First-principles data

Calculations on HgSbSe (R-3m) with r²SCAN+D4 yield a bulk elastic modulus of 47 GPa.
Calculations on the (112) Re3W surface (P4_2/mmc) with r2SCAN yield a WF of 4.69 eV.
With r2SCAN, we obtain for LaNi (P6_3/mmc) a density ρ of 7.13 g/cm³, a crystal binding energy relative to isolated atoms of 4.53 eV atom⁻¹ and a density of states at the Fermi level of 0.846 per eV per atom.
Calculations on Co2TaAl (Fm-3m) (double counting: fixed, bands: pbesol, kelvin: 600) with PBEsol+DMFT at 600 K with a fixed double counting yield a magnetic-ion contribution to the states at the poorer edge of the DMFT gap (0 if there is no gap or a wide band sets it) of 0.00 %.
Calculations on CoMn2O5 (P2_1) with r²SCAN+U yield a volume of 10.3 Å³ per atom.
With r2SCAN, we obtain for B2MnW2 (P4/mbm) a volume of 10.6 Å³ per atom. Experimentally, B2MnW2 (P4/mbm) has a volume of 10.58 Å³/atom (diffraction).
With HSEsol, we obtain for BeC2CaO6 (C2) a volume of 13.2 Å³ per atom.
Calculations on CsPbSe4V (P-1) with r²SCAN+rVV10 yield an enthalpy of formation of -0.94 eV atom⁻¹.
With r²SCAN+rVV10, we obtain for Ag3Bi3GaSc (Cm) a calculated band gap of 0.00 eV.
Calculations on Cs4Ag2VPS8 (P1) (start: r²SCAN) with derived from DFT (r²SCAN) yield an energy gap Eg of the r²SCAN calculation used as input to G₀W₀ of 1.36 eV.
Calculations on AuO4Pt (P2_1/c) with r2SCAN yield a magnetic moment per atom of 0.00 μB/atom.
Calculations on the (331) Be2IrMn surface (Fm-3m) with r2SCAN yield a WF of 4.40 eV.
Calculations on Li12AgTi5Si6O29 (Cm) with HSE06 yield a calculated Eg (direct) of 2.48 eV.
With r2SCAN, we obtain for ordered Sc0.8In0.2N (I4/m) a calculated band gap of 1.32 eV.
With r2SCAN, we obtain for Ir2Si3 (Pca2_1) an enthalpy of formation of -0.50 eV atom⁻¹.
With PBEsol+DMFT at 600 K with U = 6.6 eV and a fixed double counting, paramagnetic, we obtain for AsB4C4Fe2PSr3 (Aea2) (u: 6.6, double counting: fixed, bands: pbesol, kelvin: 600) an energy gap from paramagnetic DMFT of 0.0 eV, a largest long-time local moment (z component, paramagnetic DMFT) of 0.37 μB and a largest unscreened (instantaneous) local moment along one axis within DMFT of 1.77 μB.
Calculations on Fe21O40Ti9 (P1) with r²SCAN+U yield an enthalpy of formation of -2.19 eV atom⁻¹.
Calculations on N2SrZr (R-3m) with r2SCAN yield a calculated band gap of 0.63 eV.
With r2SCAN, we obtain for BaPd3Si5 (C2) a volume of 19.2 Å³ per atom.
Calculations on Mg3MoN4 (P1) with a fit to the RPA's screening (on r²SCAN's bands) yield a range-separation parameter μ of 1.40 Å⁻¹.
Calculations on Pa2Si4W3 (P2_1/c) with r2SCAN yield a modulus of rigidity of 96 GPa and a Young's modulus E of 247 GPa.
Calculations on Cu2PtSi (Cmcm) with r2SCAN yield a volume of 13.0 Å³ per atom.
Calculations on BIr2Li (P4/mmm) (along: 0 0 1) with r2SCAN yield an ideal tensile strength along the c axis of 14.8 GPa and a tensile strain at maximum stress of 16 %.
Calculations on MgSeSn (P-3m1) with r²SCAN+rVV10 yield a magnetic moment per atom of 0.00 μB/atom.
With HSE06, we obtain for Al2BaO7Sb2 (R32) a calculated band gap of 4.44 eV.
Calculations on ErNi2ScO5 (Pmc21) with r²SCAN+U (remark: 4f moments left out) yield a magnetic moment per atom of 0.00 μB/atom.
Calculations on the (110) Au4MnSc surface (P4/mmm) with r2SCAN yield a surface energy per unit area of 1.07 J m⁻².
Calculations on the (102) surface of MoC (Amm2) with r2SCAN yield a surface energy per unit area of 3.46 J m⁻².
Calculations on GeO6PdTe (P312) with r2SCAN yield a magnetic moment per atom of 0.00 μB/atom.
With r2SCAN, we obtain for BaO3Tc (P6_3mc) a maximum local magnetic moment of 1.45 μB and a saturation magnetization of 0.00 T.
Calculations on Ba2La2NbAs5 (Pmc21) with PET-MAD, harmonic, on a structure that the potential relaxed and DFT didn't yield a MLIP-predicted lowest ω_opt(Γ) (< 0 if imaginary) of 11 cm⁻¹, a MLIP highest zone-center phonon frequency without the non-analytical correction of 322 cm⁻¹, a lowest phonon frequency at cell-doubling wavevectors from a machine-learning potential (negative if imaginary) of 6 cm⁻¹, a frequency of the most unstable phonon mode with a machine-learned interatomic potential (negative, or 0 if all modes are stable) of 0 cm⁻¹, a highest phonon frequency from a machine-learned interatomic potential of 323 cm⁻¹ and a first moment of the normalised phonon DOS from a machine-learned potential of 124 cm⁻¹.
Calculations on Be4NiO5 (R3m) with r2SCAN yield a modulus of rigidity of 95 GPa and a Young's modulus E of 248 GPa.